Compound	Symmetry	System	experimental value	Method	Remark	Result
trigonal Zn₂HgSeTe₂	#156	Cd incorporated on the Zn sublattice (site 2 of 4), 1/12 substitution	-	HSE06 hybrid DFT	-	computed maximum bandgap in the neighbourhood of the Fermi energy 0.454 eV; computed gap between the highest occupied and lowest unoccupied levels 0.454 eV
orthorhombic tin dioxide (SnO₂)	#62	neutral H in an interstitial position, 48 atoms/cell	undoped SnO2 (rutile, P42/mnm): band gap = 3.5 eV	HSE06 hybrid DFT	-	computed maximum bandgap in the neighbourhood of the Fermi energy 2.834 eV; computed gap between the highest occupied and lowest unoccupied levels 0.000 eV
B3As2Sb	I-4m2	P substituting for As, 1 in 10	-	DD-r2SCANH	-	computed maximum bandgap in the neighbourhood of the Fermi energy 1.413 eV; computed gap between the highest occupied and lowest unoccupied levels 1.413 eV
orthorhombic GaBiO₃	#54	Zn incorporated on the Bi sublattice, 1/8 substitution	-	r2SCAN meta-GGA	doubtful: the moment doesn't fit the electron count, so bands are partly filled on this k-mesh	computed maximum bandgap in the neighbourhood of the Fermi energy 2.584 eV; computed gap between the highest occupied and lowest unoccupied levels 0.000 eV
AcIrH6	R-3m	Ce substituting for Ac, 1 in 4	-	PBEsol0	doubtful	computed maximum bandgap in the neighbourhood of the Fermi energy 4.178 eV
zinc silicate-V	#74	S incorporated on the O sublattice (site 1 of 4), 1/16 substitution	undoped Zn2SiO4 (willemite, R-3): band gap = 5.4 eV	r2SCAN50	-	computed maximum bandgap in the neighbourhood of the Fermi energy 6.727 eV; computed gap between the highest occupied and lowest unoccupied levels 6.727 eV
hexagonal GaYO₃	#185	Pb incorporated on the Ga sublattice, 1/6 substitution	-	EV93	-	computed maximum bandgap in the neighbourhood of the Fermi energy 1.893 eV; computed gap between the highest occupied and lowest unoccupied levels 0.069 eV
cubic Gd₂BaO₄	#227	-	-	RS-DDH	-	computed maximum bandgap in the neighbourhood of the Fermi energy 5.123 eV; computed gap between the highest occupied and lowest unoccupied levels 5.123 eV; largest on-site spin moment 6.840 μ_B
tetragonal Ag₂SrTe₂	#139	-	-	HSEsol	-	computed maximum bandgap in the neighbourhood of the Fermi energy 1.170 eV; computed gap between the highest occupied and lowest unoccupied levels 1.170 eV
α-vanadium pentoxide	-	-	optical gap = 2.31 eV (powder, diffuse reflectance)	HSE06 hybrid DFT	doubtful: it relaxed to a cell whose proportions differ from the given one's by over 8%	computed maximum bandgap in the neighbourhood of the Fermi energy 3.736 eV; computed gap between the highest occupied and lowest unoccupied levels 3.736 eV
rhombohedral WMn₃O₆	#148	neutral antisite Mn on the W sublattice (site 1 of 2), 40 atoms/cell	-	r2SCAN+rVV10	not the ground state	computed maximum bandgap in the neighbourhood of the Fermi energy 0.472 eV; computed gap between the highest occupied and lowest unoccupied levels 0.000 eV
orthorhombic ZrSSe	#31	-	ZrSSe (alloy, P-3m1): band gap = 1.32 eV (optical absorption)	HSE06+D3(BJ)	-	computed maximum bandgap in the neighbourhood of the Fermi energy 1.082 eV; computed gap between the highest occupied and lowest unoccupied levels 1.082 eV
rock salt yttrium nitride	-	F incorporated on the N sublattice, 1/16 substitution	undoped YN (Fm-3m): band gap = 1.5 eV	HSE06 hybrid DFT	-	computed maximum bandgap in the neighbourhood of the Fermi energy 1.096 eV; computed gap between the highest occupied and lowest unoccupied levels 0.000 eV
rhombohedral MnBaS₂O₈	#148	neutral vacancy on the O sublattice (3-fold site), 36 atoms/cell	-	HISS	-	computed maximum bandgap in the neighbourhood of the Fermi energy 6.867 eV; computed gap between the highest occupied and lowest unoccupied levels 6.867 eV; M_tot per cell 15 μ_B; largest on-site spin moment 4.474 μ_B
rhombohedral NiPt₃Ti₄Ge₄	#160	-	-	HSE06 hybrid DFT	-	computed maximum bandgap in the neighbourhood of the Fermi energy 1.231 eV; computed gap between the highest occupied and lowest unoccupied levels 1.231 eV
monoclinic arsenic telluride	-	Ca incorporated on the Te sublattice (site 2 of 3), 1/18 substitution	undoped As2Te3 (monoclinic, C2/m): band gap = 1.0 eV (0 K)	HSE06+D3(BJ)	-	computed maximum bandgap in the neighbourhood of the Fermi energy 0.209 eV; computed gap between the highest occupied and lowest unoccupied levels 0.209 eV